DFT results

DFT-PBE predicts that tetragonal BaPbTi2O6 (space group P4/mmm) has a volume per atom of 12.8 Å^3/atom. MS2 gives orthorhombic ZrTaGe2 (space group Pmm2) (under an applied pressure of 2.5 GPa) a volume per atom of 17.4 Å^3/atom. PET-OMat-S (machine-learned potential) predicts that tetragonal MnFeNi6 (space group P4/mmm) (+1.5% equibiaxial strain in (100)) has a volume per atom of 11.3 Å^3/atom. MACE-MPA-0 (machine-learned potential) gives orthorhombic TaNbO5 (space group Immm) (under an applied pressure of 4.5 GPa) a volume per atom of 14.0 Å^3/atom. PET-OMat-S (machine-learned potential) predicts that orthorhombic MnFe2 (space group Fmmm) has a volume per atom of 11.2 Å^3/atom. PET-OMat-S+D3(BJ) (machine-learned potential) predicts that tetragonal BaSrHf2O6 (space group P4/mmm) (+1% equibiaxial strain in (001)) has a volume per atom of 14.5 Å^3/atom. SevenNet-l3i5 (machine-learned potential) gives trigonal LaScS3 (space group P3m1) (remark: doubtful: it relaxed to a cell whose proportions differ from the given one's by over 8%) a volume per atom of 23.9 Å^3/atom. SevenNet-0 (machine-learned potential) predicts that monoclinic Ti3VO8 (space group C2/m) (-1.5% uniaxial deformation along [010]) has a volume per atom of 10.6 Å^3/atom. DFT-PBEsol gives orthorhombic Al5P3As2 (space group Imm2) a volume per atom of 21.4 Å^3/atom. Experimentally, unstrained GaAs (F-43m) has a volume of 22.59 Å³/atom (diffraction). GFN1-xTB (tight binding) predicts that wurtzite gallium monoarsenide (space group P63mc) (+2% equibiaxial strain in (10-10)) has a volume per atom of 24.7 Å^3/atom. DFT-PBEsol predicts that trigonal TiSi2C3 (space group P3m1) has a volume per atom of 11.2 Å^3/atom. PBE+D3(BJ) predicts that trigonal HfVPtSe6 (space group P3m1) (-2% equibiaxial strain in (11-20)) has a volume per atom of 20.8 Å^3/atom.